Calculated properties

Crystal	Space group	System	Method	Remark	Result	experiment
BiSbSe2Te	P2_1/m	-	r2SCAN+D3(BJ)	-	theoretical minimum direct band gap 0.764 eV	BiSbSe2Te (tetradymite solid solution, R-3m): band gap = 0.3 eV (77 K, scanning tunneling spectroscopy)
Zn5S2SeTe2	I-4m2	(100)-oriented surface, 8.1 Å film	GGA-PBEsol	-	IP 5.1 eV	-
Hf4AlC2Se	P-6m2	-	GGA-PBEsol	-	electronic density of states near the Fermi level (within about 0.4 eV) 0.245 states/eV per atom	-
CoNi3Mn4	Im-3m	-	RPA@PBEsol	doubtful: it includes the strain energy of another functional's geometry	alloy formation enthalpy from the Pm-3m parent compounds NiMn and CoMn -19.86 meV atom⁻¹	-
barium monoxide	P4_2/mnm	substitutional strontium on the barium site (SrBa), 1 in 16	DD-RSH-CAM	-	theoretical maximum gap around the Fermi energy 4.440 eV; theoretical highest occupied to lowest unoccupied eigenvalue gap 4.440 eV	undoped BaO (rocksalt, Fm-3m): band gap = 4.0 eV
HfZrSe2Te2	Pm	neutral selenium-on-tellurium antisite defect (SeTe) (site 1 of 4), 24-atom cell	r²SCAN	-	electronic density of states near the Fermi level (within about 0.4 eV) 0.144 states/eV per atom	-
titanium(IV) sulfide	I4_1/amd	substitutional gadolinium on the titanium site (GdTi), 1 in 8	r²SCAN	doubtful	net spin magnetic moment per cell 6.497 μB; maximum site-projected spin moment 6.934 μB	-
Heusler FeCo2Ge	-	substitutional zirconium on the iron site (ZrFe), 1 in 8	PET-OMat-S (machine-learned potential)	-	energy of substitution -0.5 eV	-
L12 DyAl3	-	(111)-oriented surface, 4.9 Å film	r²SCAN	-	electronic density of states near the Fermi level (within about 0.2 eV) 2.017 states/eV per atom; DOS spin polarization near EF -68.06 %; maximum site-projected spin moment 4.684 μB	-
Sr2GaSbP	P2_1/m	(010)-oriented surface, 8.8 Å film	GGA-PBEsol	-	IP 3.9 eV	-
TiTa2VC3	R3m	neutral vanadium-on-tantalum antisite defect (site 2 of 2), 28-atom cell	r2SCAN+D3(BJ)-ATM+SOC	-	electronic density of states near the Fermi level (within about 0.4 eV) 0.535 states/eV per atom	-
YAgSn	-	thin film exposing the (10-10) face, about 8 Å thick, with Au for the outermost Ag	vdW-DF-C09	-	electronic density of states near the Fermi level (within about 0.2 eV) 0.603 states/eV per atom	-
TbPdIn	P-62m	(10-10) surface, 6.6 Å film	GGA-PBEsol	-	vacuum work function 3.1 eV	-
Zr2PdAl	P4/mmm	(110)-oriented surface, 4.2 Å film	GGA-PBEsol	-	vacuum work function 3.8 eV	-
Sn5Ge7	P3	In substituting for Sn (next to 1 Ge and 3 Sn), 1 in 15	GGA-PBEsol	-	energy of substitution 0.3 eV	-
RuW3Ni2Cu2Al8	Fmmm	-	GGA-PBEsol	doubtful: the cell and its end members may not have kept one structure	alloy formation enthalpy from the Pmmm parent compounds Ru2NiCuAl4 and W2NiCuAl4 46.71 meV atom⁻¹	-
Ba5Ta3NbO15	P3m1	-	r²SCAN	-	V/N 14 Å³/atom	-
Sr2Zn4AlSn3	C222	-	MVS	-	electronic density of states near the Fermi level (within about 0.4 eV) 0.194 states/eV per atom	-
SrBi2TiO6	R3	substitutional germanium on the bismuth site (GeBi) (6-fold site), 1 in 6	HSE	-	cell length a 5.776 Å; unit cell dimension c 14.99 Å; ⟨d⟩ from the doped site to its 6 NNs 2.313 Å; relative change in volume per atom -4.184 %	-
La3Li3Sb4	I-43d	-	MACE-MPA-0 (machine-learned potential)	-	incompressibility 39 GPa	-
Ag3AuSn	Cm	-	GGA-PBEsol	doubtful	alloy formation enthalpy from the I4/m parent compounds Ag4Sn and Au4Sn -28.05 meV atom⁻¹	-
ScInS3	P2_1/m	ultrathin sheet, 2 layers	r2SCAN+D3(BJ)	-	harmonic mean of the directional hole effective masses 1.502 m0	-
Pt2Se3Te	Pm	ultrathin sheet, 3 layers	r2SCAN+D3(BJ)	-	average nearest-neighbour interatomic distance 2.538 Å; thickness excluding van der Waals radii 13.62 Å; mean interlayer spacing ⟨d⟩ 5.350 Å	-
MgTiPdIn	P4mm	substitutional germanium on the indium site (GeIn), 1 in 8	optPBE-vdW	-	electronic density of states near the Fermi level (within about 0.4 eV) 0.814 states/eV per atom	-
orthorhombic zinc tin nitride	Pna2_1	(010)-oriented surface, 10.1 Å film	HSE	-	IP 6.1 eV	-
BaCoSe2O8	R-3	S substituting for O (4-fold site), 1 in 24	r²SCAN	-	energy of substitution 2.6 eV	-
manganese metal	P6_3/mmc	(0001)-oriented surface, 15.9 Å film	HSE	-	electronic density of states near the Fermi level (within about 0.2 eV) 0.605 states/eV per atom	-
Sc6IrCo5	Cmmm	-	BEEF-vdW	doubtful: it includes the strain energy of another functional's geometry	formation energy -0.5 eV per atom	-
SrIn2I4	C2/m	(100)-oriented surface, 18.2 Å film	mBEEF	-	IP 6.1 eV	-
Sn3Si3N8	P-6	Bi substituting for Si, 1 in 6	r²SCAN	doubtful	net spin magnetic moment per cell 0.333 μB; maximum site-projected spin moment 0.077 μB	-
Nb3Ni5Sb5	C2	neutral nickel-on-niobium antisite defect (NiNb) (site 2 of 2), 26-atom cell, from the pure elements	r²SCAN	-	energy of formation 2.6 eV	-
Fe2GaSi	P4/mmm	In substituting for Si, 1 in 8	BEEF-vdW	-	electronic density of states near the Fermi level (within about 0.4 eV) 0.801 states/eV per atom; DOS spin polarization near EF -28.06 %; maximum site-projected spin moment 0.537 μB	-